DFT results

In experiments on ZnO (P63mc) at ambient pressure, the volume is 11.90 Å³/atom (298 K, diffraction). At the PET-MAD-S 1.6 (machine-learned potential) level, zincite (zinc oxide) (at 4 GPa) shows an average volume per atom of 11.5 A^3/atom.
At the PET-MAD-S 1.6 (machine-learned potential) level, zinc blende aluminum phosphide (F-43m) shows an average volume per atom of 20.5 A^3/atom.
At the MACE-MPA-0 (machine-learned potential) level, Ta2WCu (P4/mmm) shows an average volume per atom of 16.2 A^3/atom.
As measured, unstrained SrS (Fm-3m) has a volume of 27.14 Å³/atom (diffraction). At the LDA level, rock-salt SrS (Fm-3m) (+2.4% uniaxial strain along [111]) shows an average volume per atom of 26.0 A^3/atom.
According to GGA-PBEsol, Zr3NbN4 (Cmmm) has an average volume per atom of 11.4 A^3/atom.
According to PET-MAD-S 1.6 (machine-learned potential), Al3N2As (P3m1) has an average volume per atom of 13.6 A^3/atom.
At the GGA-PBE level, TaMo3 (P4/mmm) shows an average volume per atom of 16.3 A^3/atom.
In experiments on Ge (Fd-3m), the volume is 22.63 Å³/atom (298 K, diffraction). At the r²SCAN level, diamond-cubic germanium (Fd-3m) shows an average volume per atom of 22.9 A^3/atom.